Computed values

r2SCAN+D3(BJ) gives Bi₂Te₂Se (space group P2₁/m) (remark: doubtful: it includes the strain energy of another functional's geometry) a formation enthalpy of -0.25 eV/atom. Measurements on Bi2Te2Se (R-3m) find a formation enthalpy of -102 kJ/mol (at 298 K, by electromotive force measurements).
HSE predicts that TiPd₂ intermetallic (space group I4/mmm) (+3% [100] uniaxial strain, lateral dimensions fixed) has a calculated energy band gap of 0.00 eV.
HSE12 predicts that the cesium gold zinc selenide CsAuZnSe₂ (space group Cmme) (shear strain of +1.12% between the [001] and [100] directions) has a calculated smallest direct gap of 3.144 eV.
SCAN gives ZnSiN2 (space group I-42d) a conduction-band effective mass of 0.33 m_e.